Within r2SCAN meta-GGA, CdAt$_2$ (space group I$\bar{4}$2d) is found to have a mean electron mass of 0.22 m_e.
Within r²SCAN+D3(BJ)-ATM, layered NbLiO$_2$ (-3% uniaxial strain along [11-20]) is found to have a volume of 9.3 Å³/atom. When unstrained NbLiO2 (P63/mmc) is measured, the volume is 9.66 Å³/atom (diffraction).
Within r2SCAN meta-GGA, BaVN3 (space group Cmcm) (at 4 GPa) is found to have a calculated band gap of 0.00 eV.
Within PBE0, NiCu$_2$SiO$_4$ (space group P2/m) (+1.6% uniaxial strain along [001]) is found to have a volume of 10.1 Å³/atom.
Within r2SCAN meta-GGA, calcium lanthanum selenide (CaLa$_2$Se$_3$) (space group P$\bar{3}$m1) is found to have an energy of formation of -2.26 eV/atom.
yttrium lutetium aluminum oxide (Y$_3$Lu$_3$Al$_2$O$_2$) (space group Fmmm) was studied in r²SCAN+rVV10 (remark: doubtful: the cell and its end members may not have kept one structure), where its energy of mixing from Y3AlO and Lu3AlO in the Pm-3m structure equals 1.422 meV/atom.
the W-Ni compound WNi$_2$ (space group Cmcm) was studied in r2SCAN meta-GGA, where its density of states within about 0.2 eV of the Fermi level equals 0.431 states/eV per atom.
Within r²SCAN+D3(BJ)-ATM, SnGa$_3$CN$_3$ (space group Pm) (remark: doubtful) is found to have a static permittivity of 11.3.
zirconium silver silicide (ZrAgSi) (space group P$\bar{6}$m2) was studied in DFT (PBEsol), where its elastic Debye temperature equals 377.5 K.
Li2MgCdSb2 (space group P-4m2) was studied in PET-MAD-S 1.6+D3(BJ) (machine-learned potential), where its elastic constant C44 equals 33.72 GPa, its Poisson's ratio (Hill average) equals 0.221, its longitudinal speed of sound in a polycrystal equals 4.177 km/s, its transverse speed of sound in a polycrystal equals 2.501 km/s and its elastic Debye temperature equals 285.9 K.
Within r2SCAN meta-GGA, magnesium zirconium nitride (MgZrN$_2$) (space group R$\bar{3}$m) (-2% biaxial strain in the (0001) plane) is found to have a lowest optical phonon at the zone centre (negative if imaginary) of 172.5 cm⁻¹, a mean lattice thermal conductivity at 300 K of 22.95 W/(m K), a lattice thermal conductivity across the c axis at 300 K of 26.68 W/(m K), a lattice thermal conductivity along the c axis at 300 K of 15.48 W/(m K) and a mean lattice thermal conductivity at 300 K with a single isotope of each element of 24.07 W/(m K).
Within DFT (PBEsol), gadolinium scandium sulfide (Gd$_3$ScS) (space group Pm$\bar{3}$m) is found to have a density of states within about 0.2 eV of the Fermi level of 1.716 states/eV per atom, a spin polarisation near the Fermi level of -28.13 %, a shear modulus (Hill average) of 30.50 GPa, a Young's modulus (Hill average) of 77.45 GPa, an elastic constant C11 of 125.3 GPa and an elastic constant C12 of 21.43 GPa.